Computed values

HfN [P6<sub>3</sub>/mmc, #194] (-1% (0001) biaxial strain) was studied in r²SCAN, where its calculated band gap equals 0.0 eV. Experimentally, unstrained HfN (Fm-3m) has a band gap of 0 eV (a metal, no gap).

MoSSe [P-6m2, #187] (+1.2% (0001) biaxial strain) was studied in PBE+D3(BJ), where its calculated band gap equals 0.4 eV. Experiment gives MoSSe (P3m1) an optical gap of 1.68 eV (film, 1 layer, photoluminescence).

PbHgSSe [R3m, #160] (at the lattice parameters of CdHgSSe) was studied in DFT-LDA (remark: doubtful: a control may not isolate what it is meant to, or may not be quite as described), where its calculated band gap equals 0.2 eV.

ZnSc<sub>2</sub>Se<sub>2</sub>Te<sub>2</sub> [C2, #5] (at the lattice parameters of ZnAl<sub>2</sub>Se<sub>2</sub>Te<sub>2</sub>) was studied in GGA-PBE, where its calculated band gap equals 1.1 eV.

HfZrO<sub>4</sub> [Cmmm, #65] (-0.8% [001] uniaxial strain) was studied in GGA-PBEsol, where its calculated band gap equals 3.6 eV.

Within r2SCAN+rVV10, BaSr<sub>2</sub>Ge<sub>3</sub>O<sub>9</sub> [P4/mmm, #123] (at the lattice parameters of BaSr<sub>2</sub>Sn<sub>3</sub>O<sub>9</sub>) is found to have a calculated band gap of 0.0 eV.

Within B3LYP, HgPb<sub>3</sub>STe<sub>3</sub> [Pmm2, #25] is found to have a calculated band gap of 1.1 eV.

Within GGA-PBEsol, Sr<sub>2</sub>Ca<sub>2</sub>As<sub>2</sub>O [Imm2, #44] (at the lattice parameters of Sr<sub>2</sub>Ca<sub>2</sub>Sb<sub>2</sub>O) is found to have a calculated band gap of 1.1 eV.

CdS [P63mc] (on the lattice of CdSe) was studied in GGA-PBEsol, where its calculated band gap equals 0.8 eV. In the lab, unstrained CdS (P63mc) shows a band gap of 2.58 eV (at 1.3 K).

TiMoCoAl<sub>5</sub> [P4/mmm, #123] was studied in DFT-LDA, where its calculated band gap equals 0.0 eV.

Within LDA (VWN), CuGeSb<sub>2</sub>S<sub>5</sub> [P3m1, #156] is found to have a calculated band gap of 0.0 eV.

Within HSEsol, Tl<sub>2</sub>BiSbSe<sub>4</sub> [C2/m, #12] (+2% (010) biaxial strain, out-of-plane dimension fixed) (remark: doubtful: the gap is so narrow that the bands may be crossed or inverted) is found to have a calculated band gap of 0.1 eV.

Within HSEsol, a 2D slab of PtSSe is found to have a calculated band gap of 0.0 eV.

PdNi<sub>6</sub> [Immm, #71] (+0.8% (010) biaxial strain) was studied in GGA-PBEsol, where its calculated band gap equals 0.0 eV.

MgZrO<sub>3</sub> [Cm, #8] (-3.6% (001) biaxial strain, out-of-plane dimension fixed) was studied in GLLB-SC, where its calculated band gap equals 5.6 eV.

Mg3Zn5O8 [Pm] (+0.75% shear strain between [001] and [010]) was studied in PBE0@PBE, where its calculated band gap equals 4.0 eV.

A 2D slab of Zr<sub>2</sub>SSe<sub>3</sub> was studied in r2SCAN+rVV10, where its calculated band gap equals 1.0 eV.

MgGeO3 [C2/m] was studied in HSE06@PBE, where its calculated band gap equals 4.5 eV. Experimentally, MgGeO3 (Pbca) has an optical gap of 5.68 eV (polycrystal, 295 K, diffuse reflectance).

Ga<sub>3</sub>SeS<sub>2</sub> [C2/m, #12] (+1.6% (010) biaxial strain) was studied in HSE06@PBE, where its calculated band gap equals 2.0 eV.

Within GGA-PBE, SnGe<sub>2</sub> [I4/mmm, #139] is found to have a calculated band gap of 0.0 eV.

Li<sub>2</sub>TaNbO<sub>6</sub> [R3, #146] (+0.5% (11-20) biaxial strain) was studied in HSE06@PBE, where its calculated band gap equals 5.4 eV.

Within r²SCAN, BaCaNb<sub>2</sub>O<sub>6</sub> [P4/mmm, #123] (+0.75% [100] uniaxial strain) is found to have a calculated band gap of 0.0 eV.

BaSnO<sub>2</sub> [P4mm, #99] was studied in optB88-vdW, where its calculated band gap equals 1.0 eV.

Sr<sub>2</sub>ZrTiO<sub>6</sub> [Pmm2, #25] was studied in GGA-PBEsol, where its calculated band gap equals 2.4 eV.

MgZnO<sub>2</sub> [Pmc2<sub>1</sub>, #26] (+1.6% [100] uniaxial strain) was studied in r²SCAN, where its calculated band gap equals 2.7 eV. Experiment gives MgZnO2 (alloy, P63mc) a band gap of 4.5 eV (film).

Within HSE06+D3(BJ), KBe<sub>2</sub>BO<sub>3</sub>F<sub>2</sub> [R-3c, #167] is found to have a calculated band gap of 8.1 eV. Measurements on KBe2BO3F2 (R32) find an optical gap of 8.45 eV (UV absorption edge).

Within rev-vdW-DF2, AgAuSe [Cmme, #67] is found to have a calculated band gap of 1.3 eV.

Within HSE06@PBE, Y<sub>2</sub>TaNbO<sub>8</sub> [C2, #5] is found to have a calculated band gap of 5.7 eV.

Within r²SCAN, SnWO<sub>5</sub> [I4mm, #107] is found to have a calculated band gap of 2.5 eV.

Within HSE06@PBE, NaAg3I4 [P-43m] (-0.75% biaxial strain in the (001) plane) is found to have a calculated band gap of 2.9 eV.

Within PBE+D3(BJ), LaAsO<sub>4</sub> [I4<sub>1</sub>/amd, #141] (8 GPa) is found to have a calculated band gap of 3.9 eV.

MgCd3Zn4O8 [Pm] was studied in B3LYP, where its calculated band gap equals 2.2 eV.